compound & symmetry & system & theory & remark & result & experiment \\
\hline
Fe$_{5}$Co$_{2}$PdNi$_{2}$ & P4/mmm, No. 123 & under 6 GPa pressure & PBEsol & - & magnetic moment 1.9 μB per atom & - \\
ordered Ba$_{0.5}$Ca$_{0.5}$ZrO$_{3}$ & Cmmm, No. 65 & - & MS2 & doubtful: it includes the strain energy of another functional's geometry & energy relative to the P4/mmm structure -13.01 meV/atom & - \\
BaYO3 & Imma & - & AM05 & - & elastic Debye temperature 352.3 K & - \\
CuCd$_{3}$Zn$_{4}$O$_{8}$ & Cm, No. 8 & - & MACE-MPA-0 (machine-learned potential) & without LO-TO splitting & highest zone-center phonon 507 cm⁻¹ & - \\
Sn$_{2}$SiGe$_{3}$ & P3m1, No. 156 & - & PBE & - & lattice constant a 4.248 Å; lattice constant c 10.45 Å; density 4.917 g/cm³; mean distance to the nearest neighbour 2.576 Å & - \\
ordered Si$_{0.5}$Ge$_{2.5}$N$_{4}$ & Pm, No. 6 & under biaxial strain of +1.5% in the (001) plane & r²SCAN & doubtful & hole mass (harmonic mean over directions) 1.477 m_e & - \\
anatase-type tin dioxide & - & - & PET-OMat-S (machine-learned potential) & - & volume 14 Å³ per atom & SnO2 (P42/mnm): volume = 11.92 Å³/atom (diffraction) \\
Ge$_{2}$HfN$_{4}$ & Cc, No. 9 & - & PET-OMat-S (machine-learned potential) & - & shear modulus (Hill average) 89.94 GPa; Young's modulus (Hill average) 222.9 GPa; Poisson's ratio (Hill average) 0.239; longitudinal speed of sound in a polycrystal 5.922 km/s; transverse speed of sound in a polycrystal 3.467 km/s; elastic Debye temperature 499.4 K & - \\
Cr2OSe & P-4m2 & no spin & SCAN & - & density of states within about 0.4 eV of the Fermi level 1.114 states/eV per atom & - \\
ErVPdGa$_{3}$ & Cmcm, No. 63 & - & PBE & - & lattice constant a 4.207 Å; lattice constant b 15.85 Å; lattice constant c 6.376 Å & - \\
VMoSe4 & - & sheet & PBE & - & lattice constant a 3.310 Å; lattice constant b 5.780 Å; mean distance to the nearest neighbour 2.511 Å; height between the outermost atoms 3.299 Å & - \\
ordered SrGa$_{1.5}$Al$_{2.5}$ & P2, No. 3 & under 2 GPa pressure & PBE+D3(BJ) & - & volume 21 Å³ per atom & - \\
Cs$_{2}$Y$_{2}$S$_{3}$O & Pm, No. 6 & - & PBE & - & volume 27 Å³ per atom & - \\
LaYAl2O6 & R32 & -1.5% biaxial strain in the (0001) plane, other dimensions held & PBE & - & electron effective mass 1.20 electron masses & - \\
Y$_{2}$OTe$_{2}$ & P$\bar{6}$m2, No. 187 & - & MACE-MPA-0 (machine-learned potential) & - & volume 28 Å³ per atom & - \\
CsLuSeTe & Pmm2, No. 25 & - & PBE & - & formation energy -1.3 eV per atom & - \\